{"compound": "Ba2WCuO6", "space_group": "I4/mmm", "system": "+2% biaxial strain in the (001) plane", "measured": "unstrained Ba2WCuO6 (I4/m): volume 13.37 Å³/atom (diffraction)", "method": "PBEsol", "V/N [Å3/atom]": 13}